First-principles data

Na2CO3 in C2/m, No. 12, uniaxial [001] strain of +3%; HSE06@PBE; calculated lowest direct band-gap energy E_dir 5.816 eV
ZrAl2MgO6 in R32, No. 155, at 4.5 gigapascals; PBE; calculated lowest direct band-gap energy E_dir 3.786 eV
alpha-Hg2MoO4 in C2/c, +2.4% uniaxial strain along [001]; HSE06@PBE; calculated lowest direct band-gap energy E_dir 2.705 eV
SnMg2SiN4 in I-4, No. 82; PBE0@PBE; calculated lowest direct band-gap energy E_dir 4.337 eV
BeCl2 in P-3m1, No. 164, uniaxial [1-100] strain of +1.6%; GW (G0W0 from PBE); calculated lowest direct band-gap energy E_dir 8.516 eV
GeTe, sheet; HSE06@PBE; calculated lowest direct band-gap energy E_dir 1.019 eV
Cd5S3Se2 in R3m; PBE0; calculated lowest direct band-gap energy E_dir 2.292 eV
ordered Ga0.25Al0.75N in P-4m2, No. 115, -3.6% equibiaxial strain in (110); BLYP; calculated lowest direct band-gap energy E_dir 3.487 eV; vs measured: Ga0.25Al0.75N (alloy, wurtzite, P63mc): band gap = 5.25 eV (film, 300 K, deep-UV photoluminescence)
SnTiHf2S8, two-dimensional crystal; r2SCAN; calculated lowest direct band-gap energy E_dir 0.909 eV
TaLuO4 in P-4m2, No. 115, at 3 gigapascals; HSE06@PBE; calculated lowest direct band-gap energy E_dir 5.157 eV
TaSbO5 in I4mm; PBE; calculated lowest direct band-gap energy E_dir 2.021 eV
MoSTe in P-3m1, No. 164; MS2 (remark: doubtful: the gap is so narrow that the bands may be crossed or inverted); calculated lowest direct band-gap energy E_dir 1.383 eV
In3Se2S, two-dimensional crystal; PBE0@PBE; calculated lowest direct band-gap energy E_dir 3.054 eV
Sn2ZnSrO6 in P4/mmm, No. 123; LDA; calculated lowest direct band-gap energy E_dir 0.870 eV
rutile TiO2 in P42/mnm, No. 136, +0.75% equibiaxial strain in (001); B3LYP; calculated lowest direct band-gap energy E_dir 3.642 eV; vs measured: unstrained TiO2 (rutile, P42/mnm): smallest direct gap = 3.2 eV
Sn3HfO8 in Cmmm, No. 65, -0.5% equibiaxial strain in (001); HSE06@PBE; calculated lowest direct band-gap energy E_dir 3.371 eV